Calculated properties

* AuAgTe4 (space group P2/c), +1.5% uniaxial strain along [010], other dimensions held: r2SCAN lowest zone-center optical phonon frequency (negative if imaginary) 41.09 cm^-1
* cubic ZnTe (space group F$\bar{4}$3m), +0.5% biaxial strain parallel to (110): HSE06@PBE calculated minimum direct energy gap 2.156 eV; vs measured: unstrained ZnTe (F-43m): band gap = 2.26 eV
* Na3SbS4 (space group I-43m), at 2 GPa: r2SCAN lattice constant a 6.999 Å, volumetric mass density 3.090 g cm⁻³, avg. NN distance r$_{NN}$ 2.541 Å, shortest S–neighbor distance in the first coordination shell 2.340 Å, longest S–neighbour distance in the first coordination sphere 2.340 Å, volume strain ε$_V$ -6.785 %; vs measured: Na3SbS4 (I-43m) at ambient pressure: a = 7.191 Å (powder XRD)
* tetragonal KLaSn$_2$O$_6$ (space group P4/mmm), +1.5% [001] uniaxial strain: PBEsol calculated minimum direct energy gap 1.894 eV
* orthorhombic LaLuAl$_2$O$_6$ (space group Imm2): LDA (VWN) calculated minimum direct energy gap 4.289 eV
* rhombohedral V$_2$CO (space group R$\bar{3}$m): LDA electronic DOS g(E$_F$) 0.498 states/eV per atom, mean Fermi speed 4.434 10⁵ m/s
* monoclinic GaAl$_3$NSb$_3$ (space group Cm): PET-MAD-S 1.6 (machine-learned potential) volume 23.4 A^3/atom
* AgFeF4 (space group P21/c): r2SCAN largest atomic spin magnetic moment 4.240 μB